Calculated properties

crystal  space group  case  theory  result  experimental value
PrO(NO3)  No. 54  -  r2SCAN+rVV10  energy relative to competing phases -58 meV/atom  -
Sr4NiAu  No. 14  -  r2SCAN  width of the transparency window above the lowest plasmon 0.00 eV; spectral width of the hyperbolic region 0.00 eV; chroma √(a*² + b*²) 5; color coordinate L* 79; a* 1; CIELAB b* 5  -
bromargyrite (AgBr)  -  element: Ag  a learned potential, harmonic, on a structure that the potential relaxed and DFT didn't  wavenumber of the lowest-lying q = 0 optical phonon computed with an ML potential (negative for an unstable mode) 92 cm-1; ω_max(Γ) (MLIP, no LO-TO splitting) 92 cm-1; lowest phonon frequency at cell-doubling wavevectors from a machine-learning potential (negative if imaginary) 30 cm-1; most negative phonon frequency (MLIP, 0 if no imaginary modes) 0 cm-1; MLIP maximum phonon frequency 142 cm-1; MLIP-predicted mean phonon wavenumber 81 cm-1  highest zone-centre phonon 79 cm⁻¹ (290 K, far-infrared reflection)
Na2TlTaSe4  No. 121  -  a fit to the RPA's screening (on r2SCAN's bands)  inverse screening length 1.15 Å⁻¹  -